Computed values

According to HSE06, WSeBr in F-43m has a calculated least direct gap of 1.82 eV.

At the r2SCAN level, Ta2Re2Ga in R-3m shows a formation energy of -0.23 eV per atom.

According to r2SCAN, gadolinium ditelluride in Cmcm has a net magnetic moment of 0.00 μB per atom.

According to r2SCAN+rVV10, RbTlBr3 in P4/mmm has a calculated band gap of 2.12 eV.

According to r2SCAN, Ca1 Cu1 Sn1 in Imm2 has a density of 5.56 g/cm³, an energy above competing phases of 3 meV/atom, a cohesive energy of 3.58 eV/atom and a states at Fermi level of 0.34 per eV per atom.

According to r2SCAN+U+rVV10, K2CoPdCl6 in P21/c has a largest atomic moment of 2.62 μB, a magnetisation of 0.00 T and a lead of parallel spins over the best other order of -44 meV per magnetic atom.

At the r2SCAN+U level, Mn1 O4 Rb3 in P2<sub>1</sub>/m shows a calculated band gap of 2.25 eV.

According to r2SCAN, Ag1 Pd3 Sc2 Si4 in P4/nmm has a density of 6.39 g/cm³, an energy above competing phases of 42 meV/atom, a cohesive energy of 4.89 eV/atom and a states at Fermi level of 0.38 per eV per atom.

At the PBEsol+DMFT at 600 K, paramagnetic level, MgCr2O4 in Cmcm shows a largest instantaneous local moment along one axis by DMFT of 3.04 μB, a paramagnet's largest lasting local moment along one axis by DMFT of 2.9 μB and a gap of the paramagnet by DMFT of 2.3 eV. Experimentally, MgCr2O4 (Fd-3m) has a band gap of 3.47 eV (nanostructure, UV-vis absorbance).

At the r2SCAN level, Ca1 Cs2 I6 Lu1 in P-6m2 shows a net magnetic moment of 0.00 μB per atom.

According to r2SCAN, La1 Ni1 O4 Sr1 in Cmmm has a volume of 12.9 Å³ per atom.

According to r2SCAN+U, Cl6 Mn1 Re1 in R3 has a calculated least direct gap of 2.40 eV.

At the r2SCAN level, La1 Rh1 Zn2 in Pnma (spin polarization neglected) shows a shear modulus of 29 GPa and a Young's modulus of 79 GPa.

At the r2SCAN level, Ac1 Gd1 O3 in Pnma shows a largest atomic moment of 6.84 μB, a magnetisation of 0.00 T and a lead of parallel spins over the best other order of -1 meV per magnetic atom.

According to HSE06, Ca2 Rb7 Se16 Y7 in R3m has a calculated least direct gap of 1.90 eV.

At the r2SCAN+rVV10 level, Al2 As4 Cs2 Hf1 in P4<sub>2</sub>/mcm shows a shear modulus of 22.9 GPa and a Young's modulus of 56 GPa.

According to r2SCAN, GdSc2B6 in C2/m has a bulk modulus of 179 GPa.

According to r2SCAN+rVV10, PbB2O3F2 in P-3 has a formation energy of -2.55 eV per atom.

At the r2SCAN level, AgRuO3 in Pnma shows a volume of 11.1 Å³ per atom.

According to PBE, Ce1 Ru1 Si1 in P4/nmm has a net magnetic moment of 0.00 μB per atom.

At the r2SCAN level, MoNi3 in Pmmn shows a net magnetic moment of 0.00 μB per atom.

According to DD-r2SCANH, NaLiSiS3 in Pna21 has an excess of the least direct gap over the band gap by DD-r2SCANH of 0.12 eV.

At the r2SCAN level, Co1 Na2 Ni1 O4 in P-1 (remark: the magnetic order is undecided) shows a net magnetic moment of 0.00 μB per atom.

At the r2SCAN level, Ca2 O4 Pt1 in Pbam shows a calculated band gap of 1.41 eV.

According to r2SCAN+rVV10, Pa1 Se3 Tl1 in Pm-3m has a density of 6.92 g/cm³, an energy above competing phases of 62 meV/atom and a cohesive energy of 4.61 eV/atom.

According to PBE, Cs1 Rb1 Se1 in R-3 has a density of 2.89 g/cm³, an energy above competing phases of 79 meV/atom and a cohesive energy of 2.36 eV/atom.

According to PBE, N2 Sr2 Zn1 in I4/mmm has a density of 4.62 g/cm³, an energy above competing phases of -122 meV/atom and a cohesive energy of 3.54 eV/atom.

At the r2SCAN level, F4 O4 Si3 in P2<sub>1</sub>2<sub>1</sub>2<sub>1</sub> shows a formation energy of -3.18 eV per atom.

At the r2SCAN level, Li2BaGeS4 in I-42m shows a density of 3.23 g/cm³, an energy above competing phases of -23 meV/atom and a cohesive energy of 4.07 eV/atom. Measurements on it find a density of 3.303 g/cm³ (tetragonal, X-ray density).

At the r2SCAN+U fit to orders, Monte Carlo level, Mn1 O3 V1 in Cmcm (transition: Curie) shows a Curie temperature by the fit to orders of 73 K. Measurements on Mn1 O3 V1 (triclinic ilmenite (phase I), P-1) find a Curie temperature of 70 K.

At the r2SCAN level, Zr4Mn5Co7Ir4 in I-4 shows a volume of 14.6 Å³ per atom.

At the r2SCAN+rVV10 level, Cl3 Ir1 Te6 in R-3c shows a formation energy of -0.46 eV per atom.